Calculated properties

Formula	Symmetry	Method	Remark	Result	lab value
magnesium thioaluminate	P-42m, #111	HSE06 hybrid DFT	-	lattice constant a 5.174 Å; lattice constant c 5.723 Å; density 2.239 g/cm³; mean distance to the nearest neighbour 2.295 Å	-
MoSi2-type Al$_{2}$Fe	I4/mmm, #139	r2SCAN meta-GGA	-	lattice constant a 2.966 Å; density 4.893 g/cm³; mean distance to the nearest neighbour 2.464 Å; mean distance from Fe to its 14 nearest neighbours 2.676 Å	a = 3.031, c = 8.496 Å (powder XRD)
trigonal silver dicyanamide (AgC$_{2}$N$_{3}$)	-	r2SCAN meta-GGA	doubtful: two programs disagree under PBEsol	lattice constant a 3.530 Å	a = 3.599, c = 22.859 Å (single crystal, 293 K, single-crystal X-ray diffraction)
L21 AlCo$_{2}$Mn	-	r2SCAN meta-GGA	-	lattice constant a 5.661 Å; density 7.314 g/cm³; mean distance to the nearest neighbour 2.451 Å; shortest distance from Al to its first shell of neighbours 2.451 Å; longest distance from Al to its first shell of neighbours 2.451 Å	a = 5.749 Å (Heusler)